DFT results

When a nanosheet of SrGe2As2 (space group R-3m) (1 ML) is calculated with r2SCAN+rVV10, the VBM depth below vacuum is 4.64 eV. When a nanosheet of LiCdI3 (space group C2/m) (2 monolayers) is calculated with LDA, the VBM depth below vacuum is 6.38 eV. We ran optB86b-vdW on the (100) surface of Cd2HgSe2Te (space group Imm2) (11.0 Å film) and found that its VBM depth below vacuum is 5.33 eV. When a CdHg4SSe4(100) slab (space group I-4m2) (6.4 Å thick film) is calculated with vdW-DF2, the VBM depth below vacuum is 5.64 eV. We ran r2SCAN+SOC on a CsTlTe(11-20) slab (space group P3m1) (14.9 Å thick film) and found that its VBM depth below vacuum is 3.00 eV. When a Ge4S2SeTe(010) slab (space group P2_1/m) (3.9 Å thick film) is calculated with WC, the VBM depth below vacuum is 4.84 eV. When a (100) surface slab of SrTeO4 (strontium tellurate) (thickness t ≈ 8 Å) is calculated with r2SCAN, the VBM depth below vacuum is 6.71 eV. When a corundum-type indium oxide(0001) slab (space group R-3c) (9.7 Å thick film) is calculated with HSE06, the VBM depth below vacuum is 7.08 eV. In experiments on In2O3 (Ia-3), the ionisation energy is 8.15 eV. We ran LDA on a (010) surface slab of La2OS2 (around 8 Å in thickness, indices relative to the ordered structure's axes) and found that its VBM depth below vacuum is 4.81 eV. We ran HSE06 on a GeSi2(110) slab (space group I4_1/amd) (12.4 Å thick hydrogen-passivated film) and found that its VBM depth below vacuum is 5.20 eV. We ran r2SCAN on a Ba2Cu2Cd2S5(100) slab (space group C2/m) (19.9 Å thick film) and found that its VBM depth below vacuum is 3.70 eV. When the (010) surface of MgZnS2 (space group Pmc21) (20.3 Å film) is calculated with PBEsol, the VBM depth below vacuum is 6.14 eV. When a nanosheet of Hf2SnSe6 (space group P-31m) (2 monolayers) is calculated with r2SCAN+D3(BJ), the VBM depth below vacuum is 6.12 eV. When a nanosheet of Al2Se3 (aluminum selenide) (space group P3m1) (1 ML) is calculated with rVV10 (remark: doubtful), the VBM depth below vacuum is 6.53 eV. When the (110) surface plane of CdSe (cadmium selenide) (space group P4_2/mnm) (7.9 Å thick film) is calculated with HISS, the VBM depth below vacuum is 6.88 eV. As measured, CdSe (phase not stated) has an ionisation energy of 6.62 eV (single crystal, (110) face, 1x1 surface). When a Ca2BN2Cl(001) slab (space group Pnma) (13.4 Å thick film) is calculated with r2SCAN, the VBM depth below vacuum is 2.83 eV. When a Sc2GaAlN4(010) slab (space group C2/m) (4.6 Å thick film) is calculated with EV93, the VBM depth below vacuum is 3.39 eV. When a Sr2AsCl(11-20) slab (space group R-3m) (4.5 Å thick film) is calculated with r2SCAN+SOC, the VBM depth below vacuum is 3.64 eV. When a sheet of WMoS3Se (space group Cm) (3 layers) is calculated with r2SCAN+D3(BJ) (remark: doubtful), the VBM depth below vacuum is 5.82 eV. When a sheet of WSSe (space group Pm) (4 layers) is calculated with rVV10 (remark: doubtful), the VBM depth below vacuum is 5.16 eV. We ran HSEsol on a KZnSb(11-20) slab (space group P-6m2) (6.7 Å thick film) and found that its VBM depth below vacuum is 4.10 eV. When a nanosheet of 3R-tungsten disulfide (space group R3m) (1 ML) is calculated with TASK, the VBM depth below vacuum is 5.82 eV. As measured, WS2 (R3m) has an ionisation energy of 5.74 eV (film, 1 layer). When a ullmannite-type IrBiSe(001) slab (12.6 Å thick film) is calculated with mTASK, the VBM depth below vacuum is 4.42 eV. When a nanosheet of Sb4Se3Te3 is calculated with HSE06 (remark: doubtful), the VBM depth below vacuum is 5.49 eV.